DFT results

* In2AlSb3 (P3m1, no. 156), uniaxial strain ε = +2% along [11-20]: DFT (PBEsol) calculated VBM–CBM gap 0.25 eV
* Li2MgMn3O8 (R-3m), -0.8% biaxial strain in the (0001) plane: DFT (PBEsol) largest atomic spin magnetic moment 2.725 μB; vs experiment: unstrained Li2MgMn3O8 (cation-ordered cubic spinel, P4332): ordered moment = 3 μB (powder, for Mn, 1.8 K, SQUID magnetisation isotherm up to 7 T)
* Ca2ZrHfO6 (P4/mmm, no. 123): DFT (PBE) Voigt–Reuss–Hill shear modulus 88.53 GPa, modulus of elasticity (Hill average) 224.6 GPa, elastic stiffness coefficient c11 273.3 GPa, elastic stiffness coefficient c12 139.9 GPa, elastic stiffness coefficient c13 71.52 GPa
* perovskite NaSbO3 (Pnma, no. 62), initial space group Pna21: vdW-DF2 (remark: doubtful: it includes the strain energy of another functional's geometry) relative energy E_rel (reference: Pnma structure) -0.07 meV per atom
* BaSb2O6 (P-31m, no. 162): SevenNet-0 (machine-learned potential) volume per atom 16.4 Å³/atom; vs experiment: volume = 15.59 Å³/atom (294 K, diffraction)
* In4PAsSb2 (P3m1): DFT (PBEsol) Voigt–Reuss–Hill shear modulus 21.92 GPa, modulus of elasticity (Hill average) 57.31 GPa, elastic stiffness coefficient c11 79.80 GPa, elastic stiffness coefficient c12 38.39 GPa, elastic stiffness coefficient c13 28.03 GPa, elastic stiffness coefficient c33 98.20 GPa
* L12 TiPt3 (Pm-3m, no. 221), -0.5% biaxial strain parallel to (110): DFT (PBEsol) (remark: doubtful: the k-mesh, or the interpolation on it, may be too coarse) DOS near E_F (about ±0.2 eV) 0.368 states/eV per atom
* Pb2MoO5 (C2/m), +2% uniaxial strain along [010]: LAK m_e* 1.10 m0
* TiNbRu2 (Fm-3m, no. 225): r²SCAN+rVV10 avg. Fermi velocity v_F 3.452 10⁵ m/s
* Ge2SnTiO6 (Pmm2, no. 25): DFT (PBE) calculated minimum vertical band gap 2.002 eV
* hexagonal NbSi2, uniaxial strain ε = +3% along [1-100]: DFT (PBEsol) volume per atom 14.7 Å³/atom; vs experiment: unstrained NbSi2 (P6222): volume = 14.60 Å³/atom (diffraction)
* ordered NiGe0.5Si0.5 (P2_1/m, no. 11), at 2 GPa: RPBE volume per atom 13.2 Å³/atom
* HfMoS4 (Pm, no. 6), in the WMoS4 lattice: LAK DOS near E_F (about ±0.2 eV) 0.408 states/eV per atom
* PbCd5Se6 (P3m1, no. 156), +2.4% biaxial strain parallel to (0001): DFT (PBE) volume per atom 32.2 Å³/atom
* B2 AuZn (Pm-3m): r2SCAN meta-GGA volume per atom 15.6 Å³/atom; vs experiment: volume = 15.58 Å³/atom (diffraction)
* KLaSn2O6 (P4/mmm, no. 123), +1% biaxial strain parallel to (110): DFT-LDA perpendicular strain ε_⊥ along the (110) normal -0.761 %